Calculated properties

Compound  Symmetry  System  Method  Remark  Result  observed
Hg2ZnSe3  Cc  -  r2SCAN+rVV10  -  net spin moment 0.00 μB/atom  -
lithium chromium vanadium oxide (Li3CrV2O6)  No. 12  -  r2SCAN+U  -  formation enthalpy -2.46 eV atom⁻¹  -
cobalt silicide (Co2Si)  No. 38  -  r²SCAN  -  net spin moment 0.74 μB/atom  -
olivine-type Er2ZnS4  -  -  G0W0@r2SCAN  4f levels left out  bandgap calculated with G0W0 4.02 eV  -
nickel molybdenum oxide (Ni7MoO16)  No. 2  -  r2SCAN+U+rVV10  -  net spin moment 0.00 μB/atom  -
ordered Mg0.5Hg0.5Se(010) slab  No. 31  -  r2SCAN+rVV10  -  electron affinity E_ea calculated with a semilocal XC functional 5.11 eV; ionization potential (semilocal DFT) 5.97 eV  -
Nb-W-Mo compound Nb3WMo6  No. 11  -  r²SCAN  -  volume per atom 16.3 A^3/atom  -
SrNiGe  Pnma  -  r²SCAN  -  B_0 52 GPa  -
cadmium tin oxide (Cd2SnO4)  No. 55  -  r²SCAN  -  optical permittivity ε_opt 4.73; wavenumber of the lowest optical phonon at the Γ point 77 cm^-1; highest zone-centre vibrational frequency including the LO shift 610 cm^-1  -
zirconium iron phosphide (ZrFeP)  No. 62  (101)-oriented surface  r2SCAN+rVV10  -  vacuum work function 3.51 eV  -
Gd2W4O15  P21/c  -  BEEF-vdW  -  theoretical electronic band gap 3.17 eV  -
anatase TiO2(101) slab  -  -  r²SCAN  -  surface energy per unit area 0.67 J m-2  TiO2 (anatase, I41/amd): mean surface energy 0.74 J/m² (anhydrous surface)
lanthanum nickel zinc silicide (La2Ni4ZnSi3)  No. 115  (112)-oriented surface  r²SCAN  on (112), O next to La, H to La and Ni  activation barrier E_a for H2O(ads) dissociation calculated with the r2SCAN functional 0.54 eV; r2SCAN TS energy for H2O dissociation relative to the gas-phase molecule and clean surface -0.28 eV  -
Y2Co2In  Immm  -  r²SCAN  -  ρ_calc 6.62 g/cm^3; energy above the lowest-energy combination of other phases 98 meV atom⁻¹; cohesive energy E_c 4.27 eV atom⁻¹; N(E_F) 0.77 per eV per atom  -
yttrium molybdenum selenide (YMo6Se8)  No. 148  -  r²SCAN  -  ρ_calc 6.97 g/cm^3; energy above the lowest-energy combination of other phases 13 meV atom⁻¹; cohesive energy E_c 4.71 eV atom⁻¹; N(E_F) 0.50 per eV per atom  -
ZnIn2GeN4  No. 121  -  r²SCAN  -  theoretical electronic band gap 0.77 eV  -
LaSi3N5  No. 19  -  r²SCAN  -  formation enthalpy -1.48 eV atom⁻¹  -
RbMgBO3  No. 198  -  r²SCAN  -  net spin moment 0.00 μB/atom  -
ordered BiTe0.5Se2.5  No. 63  -  r2SCAN+rVV10  -  net spin moment 0.00 μB/atom  -
Y2Sc3Rh2  C2/m  (001) surface  r²SCAN  -  vacuum work function 2.99 eV  -
Pt4Te3I4(011) slab  No. 2  -  HSE06, as a correction to r2SCAN+rVV10  -  ionisation energy calculated with HSE06 5.96 eV; EA (HSE06) 4.76 eV  -
NaTlS3  Cm  -  r2SCAN+rVV10  -  net spin moment 0.00 μB/atom  -
L21 Co2MnGa  -  -  r²SCAN  -  formation enthalpy -0.22 eV atom⁻¹  formation enthalpy -120 kJ/mol (powder, 298 K, high-temperature direct synthesis calorimetry)
magnesium hafnium nitride (MgHf3N4)  No. 12  (101)-oriented surface  r²SCAN  on (101), next to Hf and N  dissociative adsorption barrier of gas-phase H2 (r2SCAN) 0.435 eV; activation barrier E_a for H2(ads) dissociation calculated with the r2SCAN functional 0.52 eV; r2SCAN TS energy for H2 dissociation relative to the gas-phase molecule and clean surface 0.43 eV; DFT-r2SCAN energy of side-by-side H2 dissociation products 0.01 eV  -
Ho-Tl compound Ho5Tl4  No. 193  (30-32)-oriented surface  r²SCAN  -  vacuum work function 3.40 eV  -
Sc6AsSe3(100) slab  No. 11  -  r²SCAN  on (100), next to Sc  DFT-r2SCAN energy of side-by-side H2 dissociation products -1.98 eV  -
Lu7Y8RuO16(O2)8  No. 8  -  r²SCAN  -  formation enthalpy -3.01 eV atom⁻¹  -
hafnium copper silicide (Hf3CuSi3)  No. 12  -  r²SCAN  -  volume per atom 16.1 A^3/atom  -
Ag2CdSiSeS3  No. 1  -  r²SCAN  -  theoretical minimum direct band gap 1.76 eV  -
bismuth indium telluride (BiInTe)  No. 62  -  r2SCAN+rVV10  -  volume per atom 35.0 A^3/atom  -
CoIn16Si15O48  No. 149  -  HSE  -  volume per atom 13.3 A^3/atom  -
strontium scandium oxide (Sr3Sc2O6)  No. 139  -  r²SCAN  -  B_0 113 GPa  -